fcc Ti, (001)-oriented surface, 6.2 Å film / DFT (PBEsol) (remark: doubtful: it includes the strain energy of another functional's geometry) / surface formation energy 1.80 J/m²; vs lab value: Ti (phase not stated): mean surface energy = 1.69 J/m² (at melting point)
CaMg2Sb2 (P-3m1), (0001)-oriented surface, 22.7 Å film / DFT-LDA (remark: doubtful: it includes the strain energy of another functional's geometry) / surface formation energy 0.60 J/m²
MgCd2SeTe2 (P3m1) / DFT (PBE) / lowest Γ-point phonon frequency excluding acoustic modes (imaginary reported as negative) 28.29 1/cm
Al3PSb2 (I-4m2), Se-on-P substitution, 1 in 5 / DFT-LDA (remark: doubtful) / total spin magnetic moment of the cell 0.000 Bohr magnetons / largest atomic spin magnetic moment 0.000 Bohr magnetons
AgAl (P-6m2), (11-20) surface, 7.4 Å film / DFT (PBE) / work function φ 4.18 eV
NbMoN2 (P-6m2), neutral Mo-on-Nb antisite defect, 48-atom cell / r2SCAN meta-GGA / electronic DOS in a window of about ±0.4 eV centered on the Fermi energy 0.557 states/eV per atom
Ti4CoAlN2 (P-6m2) / PET-OMat-S (machine-learned potential) / G_Hill 86.48 GPa / isotropic Young's modulus in the Voigt–Reuss–Hill (VRH) scheme 220.6 GPa / elastic modulus C11 295.5 GPa / elastic modulus C12 90.27 GPa / elastic modulus C13 104.2 GPa / elastic modulus C33 286.3 GPa
ordered Hf0.25Zr0.5Ti0.25O2 (I-4) / HSEsol / calculated largest spacing between adjacent energy levels near the Fermi level 4.931 eV / calculated HOMO-LUMO gap 4.931 eV
ordered GeSe0.5Te0.5 (Cm), (010)-oriented surface, 10.1 Å film / r2SCAN meta-GGA / surface formation energy 0.33 J/m²
ordered Na0.5Li3.5B2O5 (P1) / MACE-MPA-0 (machine-learned potential) / average volume per atom 9.9 Å3/atom
ScInO3 (R3c), (11-20) surface, 10.8 Å film / DFT-LDA / calculated direct gap Eg,dir 2.049 eV
ordered Al1.5Ga0.5O3 (R3) / DFT (PBEsol) / calculated band gap 4.77 eV; vs lab value: Al1.5Ga0.5O3 (alloy, R-3c): band gap = 7.88 eV (film, XPS energy-loss onset)
2H epsilon-GaSe, neutral F in an interstitial position, 32-atom cell / rSCAN (remark: doubtful) / total spin magnetic moment of the cell 0.222 Bohr magnetons / largest atomic spin magnetic moment 0.019 Bohr magnetons
Ti6CN5 (P-1), neutral N vacancy (site 3 of 3), 24-atom cell, from the pure elements / DFT (PBEsol) / ΔEf 2.95 eV
PbS, (001)-cut slab, about 12 Å thick / HSE06@PBE / ionization potential (IP) 4.62 eV
zircon-type LuVO4 / r2SCAN meta-GGA / me* 1.17 m0
ordered Mg0.75Zn0.25O (P3m1), (11-20)-oriented surface, 6.4 Å film / DFT-LDA / ionization potential (IP) 5.70 eV
Li5Al4 (P-3m1) / DFT (PBEsol) (remark: without LO-TO splitting) / top zone-centre optical mode 396 1/cm
W2MoS5Te (Cm) / r2SCAN+D3(BJ) / length of lattice vector a 13.01 Å / unit-cell edge length b 3.233 Å / c-axis length 9.915 Å
ordered SnS0.5Se1.5 (Pm), free-standing 2D crystal, 3 layers / rev-vdW-DF2 (remark: doubtful) / EA 5.63 eV
Ga2TeSe (R3m), sheet, 1 layer / HSE06@PBE / calculated band gap 1.99 eV; vs lab value: GaTe0.5Se0.5 (alloy, monoclinic, C2/m): band gap = 1.8 eV (nanostructure, photoluminescence)
WMo2 (Fmmm) / WC / electronic DOS in a window of about ±0.2 eV centered on the Fermi energy 0.574 states/eV per atom / average vF 7.356 10⁵ m/s
ordered SrNiSi0.5Ge0.5 (Pmm2), neutral Ge vacancy, 24-atom cell / r2SCAN meta-GGA / electronic DOS in a window of about ±0.4 eV centered on the Fermi energy 0.695 states/eV per atom
BaTiO3 (Pm), neutral Ba vacancy, 30-atom cell / r2SCAN meta-GGA / largest atomic spin magnetic moment 0.235 Bohr magnetons